Ba7SrTi8O24 [I4mm]
functional: HSE06
remark: without LO-TO splitting
highest zone-center phonon frequency: 813 cm-1

Ga2Si2O7 [C2/c]
functional: HSE06
remark: without LO-TO splitting
highest zone-center phonon frequency: 1121 cm-1

Ca1 Se5 Zn4 [P3m1]
functional: HSE06
remark: without LO-TO splitting
highest zone-center phonon frequency: 296 cm-1

K3YF6 [P21/c]
functional: r2SCAN0
remark: without LO-TO splitting
highest zone-center phonon frequency: 473 cm-1

Sr2Nb2O7 (strontium pyroniobate) [Cmcm]
functional: r2SCANh
remark: without LO-TO splitting
highest zone-center phonon frequency: 875 cm-1
lab value: Sr2Nb2O7 (Cmc21): highest zone-centre phonon = 864.9 cm⁻¹ (300 K, Raman scattering)

Cd1 Mg2 Se2 Te1 [Cmc2_1]
functional: B3LYP
remark: without LO-TO splitting
highest zone-center phonon frequency: 277 cm-1

Br2 Cl4 Se1 Tl2 [I4/m]
functional: HSEsol
remark: without LO-TO splitting
highest zone-center phonon frequency: 289 cm-1

Al2 Mg1 N4 Si1 [Pmn2_1]
functional: r2SCAN
remark: without LO-TO splitting
highest zone-center phonon frequency: 890 cm-1

In1 Sc1 Se2 [R-3m]
functional: r2SCAN+rVV10
remark: without LO-TO splitting
highest zone-center phonon frequency: 275 cm-1

Mo3Sb2O12 [P21/c]
functional: HSE06
remark: without LO-TO splitting
highest zone-center phonon frequency: 1037 cm-1

Ba3 Ge2 P4 [P2_1/c]
functional: r2SCAN+rVV10
remark: without LO-TO splitting
highest zone-center phonon frequency: 331 cm-1

pseudowollastonite (calcium metasilicate) [C2/c]
functional: r2SCAN+rVV10
remark: without LO-TO splitting
highest zone-center phonon frequency: 1176 cm-1

HfOS (hafnium oxysulfide) [P2_13]
functional: r2SCAN
remark: without LO-TO splitting
highest zone-center phonon frequency: 597 cm-1

B36 C1 Si9 Sr3 [R3m]
functional: r2SCAN
remark: without LO-TO splitting
highest zone-center phonon frequency: 1025 cm-1

LuInO3 [Ibca]
functional: r2SCANh
remark: without LO-TO splitting
highest zone-center phonon frequency: 623 cm-1

C2 Cd1 O6 Rb2 [R-3m]
functional: r2SCAN
remark: without LO-TO splitting
highest zone-center phonon frequency: 1400 cm-1